GGA-PBEsol gives CrRhAs (space group P-62m) (remark: not the ground state) a density of states N(E) averaged over approximately E<sub>F</sub> ± 0.2 eV of 0.971 states/eV per atom, a spin polarization near E<sub>F</sub> of 27.52 % and a largest on-site spin moment of 3.120 μ_B. When it is measured, the ordered moment is 2.21 μB (for Cr, 3.5 K, neutron powder diffraction).